Crystal & Symmetry & System & Functional & Remark & Result & expt. \\
\hline
Pb5S3Te2 & R-3m & - & MACE-MPA-0 (machine-learned potential) & - & c44 31.76 GPa; Poisson's ratio (Hill) 0.283; isotropic aggregate VP 3.091 km s⁻¹; transverse wave speed cT in a polycrystalline solid 1.700 km s⁻¹; Debye temperature from elastic wave velocities 180.8 K & - \\
Ga3BP4 & P-4m2 & mercury substituting for gallium (site 2 of 2), sublattice concentration 1/12 & DD-r2SCANH & doubtful & calculated maximum bandgap in the neighbourhood of the Fermi energy 0.553 eV; total spin moment ms of the cell 1 μB & - \\
Cs2SnCl2At2 & I4/mmm & (100) face, thickness t = 13.9 Å & PET-MAD-S 1.6 (machine-learned potential) & - & surface formation energy 0.16 J m-2 & - \\
CuMoO4 & Cmcm & (110) face, thickness t = 4.8 Å & DFT (r2SCAN) & - & E_vac − E_VBM 7.81 eV & - \\
MoSi2O6 & C2/c & - & hybrid DFT (HSE06) & - & DOS within ~0.4 eV of EF 0.004 states/eV per atom & - \\
Rb2NbF2Br4 & C2/m & (110) face, thickness t = 11.9 Å & DFT (r2SCAN) & doubtful: a missing or small moment may come from starting with too little spin, or none & calculated energy band gap 0.00 eV & - \\
MoPt3Ni3 & P63/m & neutral nickel vacancy defect, 28 atoms per supercell & DFT (r2SCAN) & - & average outward breathing displacement of the defect's nearest neighbours -0.025 Å; greatest distance moved by any host atom 0.097 Å & - \\
Ga3AlN3P & Pm & arsenic substituting for nitrogen (site 1 of 3), sublattice concentration 1/12 & hybrid DFT (HSE06) & doubtful: it includes the strain energy of another functional's geometry & ΔE_sub 2.02 eV & - \\
Sr3RuC4 & C2/m & (010) face, thickness t = 3.7 Å & PET-OMat-S (machine-learned potential) & - & surface formation energy 0.69 J m-2 & - \\
MgHgZn2S4 & R3m & (11-20) face, thickness t = 7.8 Å & DFT-PBEsol & - & surface formation energy 0.39 J m-2 & - \\
CoCu5Sn6 & R-3 & (11-20) face, thickness t = 3.5 Å & DFT-PBEsol & - & surface formation energy 0.92 J m-2 & - \\
Fe3In & P63/mmc & (10-10) face, thickness t = 9.3 Å & DFT-PBEsol & - & net spin moment 1.69 Bohr magnetons per atom & - \\
Ti6CuAl5 & Cmmm & neutral titanium on the aluminum site (site 2 of 3), 36 atoms per supercell & DFT (r2SCAN) & - & DOS within ~0.4 eV of EF 0.901 states/eV per atom & - \\
MgPd2As & - & (001) thin film, thickness ≈ 8 Å, indices referred to the ordered cell & hybrid DFT (HSE06) & - & work function φ 4.56 eV & - \\
AgInS2 & Pmn21 & tellurium substituting for sulfur (next to 1 Ag and 3 In), sublattice concentration 1/16 & DFT (LDA) & - & DOS within ~0.4 eV of EF 0.067 states/eV per atom & - \\
RuFeAl2 & Fm-3m & - & DFT-PBEsol & without LO-TO splitting & highest Γ-point phonon frequency 344 cm^-1 & - \\
Mg4IrPdGe2 & P-6m2 & Sn substituting for Ge (next to 3 Ir), 25% Sn & PBEsol+SOC & - & DOS within ~0.4 eV of EF 0.216 states/eV per atom & - \\
Rh4Co & I4/m & (110) face, thickness t = 4.2 Å & PBEsol+SOC & - & work function φ 4.69 eV & - \\
In3Al2AsSb4 & Imm2 & neutral aluminum vacancy defect (next to 2 As and 2 Sb), 30 atoms per supercell & DD-RSH-CAM & doubtful: the moment doesn't fit the electron count, so bands are partly filled on this k-mesh & calculated maximum bandgap in the neighbourhood of the Fermi energy 0.352 eV; calculated electronic gap between occupied and empty levels 0.000 eV; total spin moment ms of the cell 1.5 μB; maximum atom-resolved spin moment 0.190 μB & - \\
linzhiite (FeSi2) & - & (101) face, thickness t = 11.9 Å & DFT (r2SCAN) & - & calculated energy band gap 0.00 eV & bulk FeSi2 (beta (orthorhombic), Cmce): band gap = 0.81 eV (single crystal, 4 K, optical transmission) \\
Li2BaMnV2O8 & P-3 & neutral Li vacancy, 42-atom cell & DFT (r2SCAN) & - & total spin moment ms of the cell 14 μB; maximum atom-resolved spin moment 3.956 μB & - \\
Au5Ag & - & (10-10) thin film, ~9 Å thick ({11-20} of the parent hexagonal lattice) & DFT (r2SCAN) & - & DOS within ~0.2 eV of EF 0.262 states/eV per atom & - \\
layered perovskite Sr2TiO4 & - & tin substituting for titanium, sublattice concentration 1/5 & DD-RSH-CAM & - & calculated maximum bandgap in the neighbourhood of the Fermi energy 5.392 eV; calculated electronic gap between occupied and empty levels 5.392 eV & undoped Sr2TiO4 (I4/mmm): band gap = 3.5 eV (powder, UV-Vis against BaSO4) \\
CsAuCdSe2 & C2/m & - & hybrid DFT (HSE06) & - & calculated maximum bandgap in the neighbourhood of the Fermi energy 2.707 eV; calculated electronic gap between occupied and empty levels 2.707 eV & - \\